CoAl5 [I4/mcm] was studied in DFT (PBEsol), where its bulk resistivity at room temperature equals 34 μΩ·cm.
Within DFT (r2SCAN), Sn4SiGe5 [R3m] (at 0.5 GPa) (remark: without LO-TO splitting) is found to have a highest Γ-point phonon frequency of 369 cm^-1.
Within PBEsol+D3(BJ), InAlO3 [R3m] is found to have a bulk modulus K of 194 GPa.
Within DFT (r2SCAN), Mg2CdZn2O5 [R-3m] (+0.75% uniaxial strain along [1-100]) is found to have a lattice constant c of 37.77 Å, a mass per unit volume of 6.020 g cm⁻³, an average distance from each atom to its closest neighbor of 2.142 Å, a shortest center-to-vertex distance in the O coordination polyhedron of 2.106 Å, a maximum distance from O to its first-shell neighbors of 2.334 Å and an average Poisson strain of -0.203 %.
KAg2SbSe4 [I-42m] (-1% (100) biaxial strain) was studied in DFT (PBEsol), where its DOS within ~0.2 eV of EF equals 0.032 states/eV per atom, its energy difference ΔE with respect to the unstrained lattice equals 0.349 meV/atom and its average in-plane normal stress (+ tensile, − compressive) equals -0.186 GPa.
Ba2ZrTiSe6 [Fm-3m] was studied in DFT (PBEsol), where its volume per atom equals 26 Å3/atom.
Within PET-OMat-S (machine-learned potential), Al5P3AsSb [R3m] is found to have a lowest optical-branch frequency at the BZ center (negative for an imaginary mode) of 44.22 cm^-1.
Within MGGAC, Au3AlRh2S6 [C2/m] is found to have an electron band mass of 0.60 m_0.
KHS [R3m] was studied in DFT (LDA), where its volume per atom equals 21 Å3/atom.
LiZn2AlSe4 [I-42m] was studied in HISS, where its calculated direct band gap equals 3.576 eV, its harmonic mean of the directional hole effective masses equals 0.540 m_0, its polycrystalline shear modulus in the Voigt-Reuss-Hill approximation equals 26.38 GPa, its Hill Young's modulus EH equals 68.27 GPa, its C11 equals 77.34 GPa and its C12 equals 41.35 GPa.
CaAgAs [I4/mmm] (in the CaLiAs lattice) was studied in DFT (PBEsol) (remark: without LO-TO splitting), where its highest Γ-point phonon frequency equals 207 cm^-1.
CrO2 [Fm-3m] (in the WO2 lattice) was studied in DFT (r2SCAN), where its max. atomic spin moment ms equals 2.293 Bohr magnetons.
ScMoFe4 [F-43m] was studied in DFT (r2SCAN) (remark: doubtful), where its lowest optical-branch frequency at the BZ center (negative for an imaginary mode) equals 100.1 cm^-1.
Within DFT (r2SCAN), Ag3PS4 [Pmn21] (+1% (100) biaxial strain) is found to have a volume per atom of 22 Å3/atom. Measurements on unstrained Ag3PS4 (Pmn21) find a volume of 21.32 Å³/atom (diffraction).
Ga2SnS [I-42d] was studied in DFT (r2SCAN), where its electron band mass equals 0.05 m_0.
Within LDA+U, RbCrF6 [R-3] (-3.6% (0001) biaxial strain) is found to have a max. atomic spin moment ms of 1.069 Bohr magnetons, an energy difference ΔE with respect to the unstrained lattice of 12.01 meV/atom and an average in-plane normal stress (+ tensile, − compressive) of -3.729 GPa.
Within PET-MAD-S 1.6 (machine-learned potential), GaIn4As5 [Cm] is found to have a bulk modulus K of 56 GPa.
RuCu2Ag [P3m1] was studied in DFT (PBEsol), where its enthalpy of formation equals 0.3 eV/atom.
RhAlBr6 [C2] was studied in r²SCAN+D3(BJ), where its volume per atom equals 27 Å3/atom.
Within PET-OMAD-S (machine-learned potential), Cd2PbHgSTe3 [Pm] is found to have a polycrystalline shear modulus in the Voigt-Reuss-Hill approximation of 6.54 GPa, a Hill Young's modulus EH of 18.59 GPa, a max. Γ phonon freq. (computed cell) of 257.9 cm^-1, a Poisson's ratio (Voigt–Reuss–Hill average) of 0.421, a vL (polycrystal) of 2.756 km s⁻¹ and a transverse elastic wave velocity in the polycrystal of 1.018 km s⁻¹.
TiAgNiAl [F-43m] was studied in r²SCAN+rVV10, where its DOS within ~0.2 eV of EF equals 0.514 states/eV per atom and its avg. Fermi velocity vF equals 3.414 10⁵ m/s.
Within DFT (PBEsol), ordered PbSe0.5Te0.5 [I-42d] is found to have an enthalpy of formation of -0.2 eV/atom.
ZrV2S3Se3 [P3m1] was studied in vdW-DF, where its calculated band-gap energy equals 0.0 eV.
Within DFT (PBEsol), PbSn4SeTe4 [I4mm] (remark: doubtful: the gap is so narrow that the bands may be inverted) is found to have a harmonic mean of the directional hole effective masses of 0.120 m_0.
TiWMo2Si8 [P4/mmm] was studied in DFT (PBEsol) (remark: without LO-TO splitting), where its highest Γ-point phonon frequency equals 433 cm^-1.
Within DSH, Lu2S3 [Pnma] is found to have a calculated direct band gap of 1.843 eV.
Within r²SCAN+SOC, BaPt2Zn2 [I4/mmm] (+3.38% shear strain between [100] and [001]) is found to have a calculated band-gap energy of 0.0 eV.
Pb3CdTe4 [Pmmm] (+2% (001) biaxial strain) was studied in DFT (r2SCAN), where its calculated band-gap energy equals 0.0 eV.
Within DFT (PBEsol), In4Al3Sb3As4 [R3m] is found to have an enthalpy of formation of -0.2 eV/atom.
Within SCAN+rVV10, SbNO [Cc] is found to have a calculated band-gap energy of 1.6 eV.
Within hybrid DFT (HSE06), Cd3Pt4Cu [I4/mmm] is found to have a DOS within ~0.2 eV of EF of 0.245 states/eV per atom.
Within DFT (r2SCAN), Mg2SnGeO6 [R3] is found to have a mean high-frequency relative permittivity of 3.494, a direction-averaged n(0) of 1.869 and a birefringence n∥ − n⊥ relative to the optic axis of -0.092.